Simulation summary

phonons alone in r2SCAN, at 300 K gives ThGa2 (P6/mmm) a r2SCAN electron mean free path at 300 K of 17.6 nm.

r2SCAN+rVV10 predicts that Na2LuO2 (R-3m) has a density of 5.02 g cm⁻³, a decomposition energy (negative if stable) of 67 meV/atom, a cohesive energy per atom of 4.93 eV/atom and a DOS at the Fermi level of 0.09 per eV per atom.

r2SCAN+rVV10 gives K3SbS4 (Cmc21) a density of 2.69 g cm⁻³, a decomposition energy (negative if stable) of -42 meV/atom and a cohesive energy per atom of 3.31 eV/atom.

r2SCAN gives LiNiZn₂ (Fm3̄m) an electrical resistivity of a square nanowire 8 nm wide at 300 K (r2SCAN) of 15.2 micro-ohm cm.

HSE06 gives B₂MgO₈Sn₄ (P4̄) a calculated energy gap of 2.86 eV.

HSE06 predicts that O₃PbRb₂ (Cmc2₁) has a calculated energy gap of 2.77 eV.

r2SCAN+rVV10 predicts that MoO₃·2H₂O (P2₁) has a density of 3.24 g cm⁻³, a decomposition energy (negative if stable) of 9 meV/atom and a cohesive energy per atom of 4.43 eV/atom. Experimentally, MoO3(H2O)2 (sidwillite, P21/c) has a density of 3.124 g/cm³.

r2SCAN gives ordered MgNiGa₁.₅Al₀.₅ (Cm) a r2SCAN electron-phonon resistivity at 300 K in the lowest-resistivity direction of 8.71 micro-ohm cm, a ratio of the largest to the smallest principal resistivity calculated with r2SCAN of 2.2, a phonon-limited resistivity at 77 K from the Ziman formula (r2SCAN) of 1.58 micro-ohm cm, a phonon-limited temperature coefficient of resistivity α (r2SCAN, 300 K) of 0.368 % per K, a r2SCAN Drude scattering time τ at 300 K of 13.5 fs and a Drude plasma frequency calculated with r2SCAN of 5.80 eV.

r2SCAN+rVV10 predicts that tellurium dioxide (P4̄2₁m) has a ΔEf of -1.09 eV/atom. Measurements on TeO2 (P41212) find a formation enthalpy of -324.8 kJ/mol.

HSE06 gives IrSbS (Pmn21) a calculated smallest direct gap of 1.77 eV.

r2SCAN predicts that Al₂CaO₆Si (P2₁/c) has an electron band mass of 0.46 m_0.

r2SCAN predicts that As₂BeCs₄ (R3̄m) has a magnetic moment of 0.00 μB/atom.

a learned potential, on a structure that the potential relaxed and DFT didn't predicts that lithium sulfate (R3c) has a volume of the MLFF-optimized structure without DFT optimization of 14.66 Å³/atom, a ΔEf with both energy and relaxation from an ML potential instead of DFT of -2.094 eV/atom and a ΔE_MLIP vs. competing phases (MLIP-relaxed, not DFT-relaxed) of 74 meV/atom. As measured, Li2SO4 (P21/c) has a volume of 11.70 Å³/atom (diffraction). As measured, Li2SO4 (monoclinic, P21/c) has a formation enthalpy of -1436 kJ/mol.

PBEsol predicts that L10 ZrHg (P4/mmm) has a density of 11.84 g cm⁻³ and a DOS at the Fermi level of 0.98 per eV per atom.

r2SCAN predicts that B₃FKN₃ (P6̄) has a ΔEf of -1.70 eV/atom.

r2SCAN gives Ca₂Na (P3̄m1) a density of 1.35 g cm⁻³.